Calculated properties

Q: What does HSE06+D3(BJ) give for β-V2O5 (space group #11) (uniaxial strain ∥ [100]: +1.2%)?
A: The volume per atom is 11.2 Å³ per atom.
In experiments on unstrained V2O5 (Pmmn), the volume is 12.80 Å³/atom (292 K, diffraction).

Q: What does GGA-PBEsol give for intermetallic PdAu2Zn2 (space group #166) (at 4.5 GPa) (remark: without LO-TO splitting)?
A: The ω_max(Γ) is 196 cm^-1.

Q: What does r2SCAN+D3(BJ) give for GeBiSe3 (space group #148)?
A: The directionally averaged hole effective mass (harmonic mean) is 0.431 mₑ.

Task: estimate the r2SCAN-L result for intermetallic Zr2PdAl3 (space group #166).
Answer: volume per atom 17.3 Å³ per atom

Q: What does HSEsol give for Ca2IrCdC (calcium iridium cadmium carbide) (space group #123) (using the Ca2IrAgC cell parameters)?
A: The theoretical band-gap energy is 0.00 eV.

Q: What does DFT-LDA give for Y2InSc3O6 (space group C2/m)?
A: The volume per atom is 15.6 Å³ per atom.

Q: What does HSE06 hybrid DFT give for LaBrClI (space group #6) (shear strain of +2.25% between the [100] and [010] directions)?
A: The mean nearest-neighbor separation is 3.068 angstrom, the shortest La–X distance (X in the first shell) is 2.916 angstrom and the maximum first-shell bond length around lanthanum is 3.540 angstrom.

Q: What does HSE06+BSE give for HfSn3O8 (hafnium tin oxide) (space group #6) (using the HfTi3O8 cell parameters)?
A: The binding energy E_bind of the lowest momentum-direct exciton is 1.047 eV, the photon energy of the first optically allowed exciton resonance is 3.109 eV and the n(589 nm) with excitonic effects is 1.924.

Task: estimate the DD-RSH-CAM result for SrNiF6 (space group R-3) (on the lattice of CaNiF6).
Answer: theoretical lowest direct bandgap 8.103 eV

Task: estimate the HSE06 hybrid DFT result for AuPd2Sn (space group I-4m2) (on the lattice of AuAg2Sn).
Answer: theoretical band-gap energy 0.00 eV

Task: estimate the MACE-MPA-0 (machine-learned potential) result for In2AlGaS4 (space group C2).
Answer: E_form -0.67 eV atom⁻¹

Q: What does r2SCAN meta-GGA give for Al5P2As2Sb (space group #119) (remark: doubtful: two programs disagree under PBEsol)?
A: The unit cell dimension c is 28.41 angstrom.

Task: estimate the DFT-LDA result for NaIn2GaBr4 (sodium indium gallium bromide) (space group #10).
Answer: E_form -1.00 eV atom⁻¹

Q: What does DFT-LDA give for TlSe-type In0.5Ga0.5Se (remark: without LO-TO splitting)?
A: The ω_max(Γ) is 276 cm^-1.

Task: estimate the DFT-LDA result for Zn2InN (zinc indium nitride) (space group #194) (using the Mg2InN cell parameters).
Answer: mean density of states in a window of roughly ±0.2 eV centred on EF 0.347 states/eV per atom

Task: estimate the r2SCAN+rVV10+SOC result for Na2SrPbBr6 (space group R3).
Answer: E_form -1.89 eV atom⁻¹

Task: estimate the HSE06 hybrid DFT result for Li2SiF6 (space group #162) (remark: doubtful: it includes the strain energy of another functional's geometry).
Answer: E_form -3.24 eV atom⁻¹
In the lab, Li2SiF6 (P321) shows a formation enthalpy of -2880 kJ/mol (298.15 K).

Q: What does GGA-PBEsol give for ZrPdSi (zirconium palladium silicide) (space group #62)?
A: The theoretical band-gap energy is 0.00 eV.

Task: estimate the PET-OMAD-S (machine-learned potential) result for InGa5Sb6 (indium gallium antimonide) (space group #157).
Answer: C44 21.08 GPa, polycrystalline Poisson's ratio ν (Hill average) 0.280, empirically estimated Vickers hardness 3.674 GPa, longitudinal sound velocity vl (polycrystalline) 3.769 km s⁻¹, speed of sound (shear waves, polycrystal) 2.083 km s⁻¹ and Debye temperature from elastic constants 223.7 K

Task: estimate the GGA-PBEsol result for intermetallic SrPtCuZn (space group #160) (uniaxial strain ∥ [1-100]: +0.8%).
Answer: minimum optical phonon frequency ω_min at the Γ point (imaginary modes negative) 68.70 cm^-1

Q: What does GGA-PBEsol give for intermetallic Ti3Zn2Ga (space group #123)?
A: The compression modulus is 125 GPa.

Task: estimate the r2SCAN meta-GGA result for Ga3AlP2As2 (space group #156) (uniaxial strain ∥ [1-100]: +2.4%).
Answer: lattice parameter a 3.987 angstrom, unit cell dimension c 12.89 angstrom, density 4.259 g/cm3, mean nearest-neighbor separation 2.395 angstrom, shortest Al–X distance (X in the first shell) 2.396 angstrom and maximum first-shell bond length around aluminum 2.466 angstrom

Task: estimate the GGA-PBEsol result for Sc2In2GaN5 (scandium indium gallium nitride) (space group #166).
Answer: C33 379.8 GPa, C44 86.28 GPa, polycrystalline Poisson's ratio ν (Hill average) 0.286, longitudinal sound velocity vl (polycrystalline) 7.046 km s⁻¹, speed of sound (shear waves, polycrystal) 3.859 km s⁻¹ and Debye temperature from elastic constants 570.0 K

Q: What does GGA-PBEsol give for Sr2GaBiO6 (strontium gallium bismuth oxide) (space group #12) (remark: without LO-TO splitting)?
A: The ω_max(Γ) is 663 cm^-1.

Task: estimate the MACE-MPA-0 (machine-learned potential) result for HgZnSeS (space group Cc) (+1.2% uniaxial strain along [010]) (remark: without LO-TO splitting).
Answer: ω_max(Γ) 268 cm^-1

Task: estimate the PET-MAD-S 1.6+D3(BJ) (machine-learned potential) result for MgBiSbF8 (space group Cm) (remark: doubtful: the cell and its end members may not have kept one structure).
Answer: MgSb2F8–MgBi2F8 mixing energy (C2/m endmembers as reference) 11.37 meV/atom

Q: What does GGA-PBEsol give for RbScO2 (rubidium scandium oxide) (space group #194) (uniaxial strain ∥ [1-100]: -2%)?
A: The static εr is 17.5.

Q: What does r2SCAN meta-GGA give for MgH4O2I2 (space group #12)?
A: The conduction-band effective mass is 0.34 mₑ.

Q: What does PET-MAD-S 1.6 (machine-learned potential) give for Hf4PdPt3Ge4 (hafnium palladium platinum germanide) (space group #215)?
A: The longitudinal sound velocity vl (polycrystalline) is 4.278 km s⁻¹, the speed of sound (shear waves, polycrystal) is 2.127 km s⁻¹ and the Debye temperature from elastic constants is 266.0 K.

Task: estimate the PET-OMAD-S (machine-learned potential) result for intermetallic HfW (space group #227).
Answer: volume per atom 17.7 Å³ per atom

Task: estimate the GGA-PBEsol result for LaNi3Rh2 (space group Cmmm).
Answer: electron-phonon coupling parameter 0.390 and electron mean free path at 300 K 3.935 nm

Task: estimate the GGA-PBEsol result for ordered Sc0.5Al0.5N (space group #65).
Answer: volume per atom 12.8 Å³ per atom